Calculated properties

formula & space group & case & functional & result & measured \\
\hline
TiHfSr2O6 & P4/mmm, tetragonal & uniaxial strain ε = +1.5% along [100] & CHGNet 0.3.0+D3(BJ) (machine-learned potential) & strain-induced change in total energy 1.868 meV/atom; σ_uniaxial (tensile > 0) 3.084 GPa & - \\
SnHfTe4 & P-3m1, trigonal & - & r2SCAN+rVV10 & electronic density of states near the Fermi level (within about 0.2 eV) 0.268 states/eV per atom & - \\
GaPt8Lu2Sb & R3m, rhombohedral & - & DFT-PBE & volume 18.3 Å3/atom & - \\
In2GaAl3P2N4 & P1 & +3.6% biaxial strain in the (001) plane, other dimensions held & rev-vdW-DF2 & effective mass of electrons 0.12 m_e & - \\
ScCsSeTe & Pmm2, orthorhombic & - & SevenNet-l3i5 (machine-learned potential) & lowest optical phonon frequency at Γ (imaginary shown as negative) 32.47 cm^-1 & - \\
α-AlLiO2 & - & uniaxial strain ε = -0.5% along [0001] & RPBE & lowest optical phonon frequency at Γ (imaginary shown as negative) 224.4 cm^-1; mean electronic dielectric constant ε_∞ 3.098 & - \\
WSe2 & - & two-dimensional structure & GFN1-xTB (tight binding) & harmonic average of the effective mass of holes over crystal directions 0.809 m_e; mean in-plane stiffness (2D Young's modulus) 106.7 N/m & - \\
wurtzite InP & P63mc & at 0.5 GPa & Vashishta (force field) & volume 25.7 Å3/atom & InP (F-43m) at ambient pressure: volume = 25.27 Å³/atom (diffraction) \\
Ga3Tl3Se5Te & Cm, monoclinic & - & PBE+D3(BJ) & avg. NN distance at the Tl site (4 neighbors) 2.765 Å & - \\
SnBaO2 & P4mm, tetragonal & - & rev-vdW-DF2 & formation energy per atom -2.08 eV/atom & - \\
HfNF & F-43m, cubic & - & PET-MAD-S 1.6+D3(BJ) (machine-learned potential) & lowest optical phonon frequency at Γ (imaginary shown as negative) 230.8 cm^-1 & - \\
W2MoO9 & Cmmm, orthorhombic & - & DFT-PBE & volume 15.3 Å3/atom & - \\